r2SCAN meta-GGA predicts that anatase (titanium(IV) oxide) (-0.5% strain applied along the [100] axis) (remark: doubtful: two programs disagree under PBEsol) has a reflectance at 589 nm of 20.24 %.

r2SCAN meta-GGA gives RhIn3 [#62] a volume of 21 Å³ per atom.

PET-OMAD-S (machine-learned potential) predicts that BaMgIn3 [I-4m2] has a volume of 29 Å³ per atom.

r²SCAN+rVV10 predicts that C16H12Se2 [P21/c] (remark: doubtful: the result may have an error that comes from the set-up or the analysis) has a mean electron effective mass of 6.81 electron masses.

DFT-LDA gives La2Au3Al4Ge [#115] a calculated band gap of 0.0 eV.

DFT (PBEsol) predicts that RhFeBi2O8 [Cmmm] (remark: doubtful) has a formation energy of -1.0 eV per atom.

DFT (PBEsol) predicts that CuCo [#51] has a density of states within about 0.2 eV of the Fermi level of 0.959 states/eV per atom, a mean Fermi velocity of 2.632 10⁵ m/s, a spin polarisation near the Fermi level of -64.53 %, a shear modulus (Hill average) of 67.82 GPa, a Young's modulus (Hill average) of 182.4 GPa and a largest spin moment on one atom of 1.636 μB.

DFT-LDA gives La2CdPtO6 [R-3] (-1.2% uniaxial strain along [1-100]) a calculated smallest direct gap of 1.733 eV.

DFT-LDA gives Sr2Cu2Al [#166] ((0001)-plane biaxial strain: +2.4%, cell clamped out of plane) a density of states within about 0.2 eV of the Fermi level of 0.672 states/eV per atom.

evGW@r²SCAN predicts that (pentafluorophenyl)silver(I) [#63] (sheared by +2.25% between the [001] and [100] axes) has a calculated smallest direct gap of 6.143 eV.

r2SCAN meta-GGA gives La2Zr2S7 [#227] a volume of 25 Å³ per atom.

optPBE-vdW predicts that Hf3NbZn8 [#156] has a calculated band gap of 0.0 eV.

r2SCAN meta-GGA predicts that FeAg2CuO4 [P2/m] (+6.75% shear strain between [010] and [001]) has a calculated band gap of 0.0 eV.

optB86b-vdW predicts that U2Ru3Al [#194] has a density of states within about 0.4 eV of the Fermi level of 1.651 states/eV per atom.

DFT (PBEsol) predicts that ZrRhGa [#62] has a density of states within about 0.4 eV of the Fermi level of 0.613 states/eV per atom and an energy relative to the P-62m structure of 34.40 meV/atom.

optB88-vdW gives GaB4AsSb4 [#8] (ε_biax = -2.4% in the (001) plane) a density of states within about 0.2 eV of the Fermi level of 0.044 states/eV per atom.

HSE06 hybrid DFT predicts that Sc3Ni2Zn [#123] has a calculated band gap of 0.0 eV.

PET-OMat-S (machine-learned potential) predicts that MgPd4Zn4 [I4/mmm] has a bulk modulus of 115 GPa.

MS0 predicts that ScVSb [#139] has a density of states within about 0.2 eV of the Fermi level of 0.784 states/eV per atom.

r2SCAN meta-GGA predicts that Cd4Hg3S6Se [#160] has a calculated band gap of 0.4 eV.

DFT (PBEsol) gives Sc2Co3Ir3B4 [P6/mmm] (+2.25% shear strain between [1-100] and [0001]) a calculated band gap of 0.0 eV.

MACE-MPA-0 (machine-learned potential) predicts that ordered K0.5Li1.5S [#166] has a lowest optical phonon at the zone centre (negative if imaginary) of 50.58 cm⁻¹.

r²SCAN+rVV10 gives InGaS3 [Cmc21] (-1.2% biaxial strain in the (010) plane) a calculated smallest direct gap of 2.588 eV. When unstrained InGaS3 (P61) is measured, the band gap is 2.73 eV (imaging spectroscopic ellipsometry).

HISS predicts that Fe5CoRh2 [#139] ((001)-plane biaxial strain: -2.25%, cell clamped out of plane) has a net magnetic moment of 2.4 μB per atom.

BEEF-vdW predicts that Cu3NiSe2S2 [#35] has a density of states within about 0.2 eV of the Fermi level of 0.788 states/eV per atom.

HSE06 hybrid DFT predicts that gamma′-TiNi3 has a calculated band gap of 0.0 eV.

r2SCAN meta-GGA predicts that Hf2NiSi2 [#12] (ε_biax = +1.2% in the (001) plane) has a calculated band gap of 0.0 eV.

HSE06 hybrid DFT gives YGe2 [P6/mmm] a density of states within about 0.2 eV of the Fermi level of 0.393 states/eV per atom and a mean Fermi velocity of 8.487 10⁵ m/s.

r²SCAN+D3(BJ) predicts that SnZrS2Se2 [C2/m] has a formation energy of -1.1 eV per atom.

DFT (PBEsol) gives ordered ZrRu2Sn0.25Ge0.75 [#221] a calculated band gap of 0.0 eV.

r²SCAN+D3(BJ) gives LuHBrI [#164] a mean electron effective mass of 0.74 electron masses.

BEEF-vdW gives Co5Cu3 [R-3m] (+0.75% biaxial strain in the (0001) plane) a net magnetic moment of 1.0 μB per atom.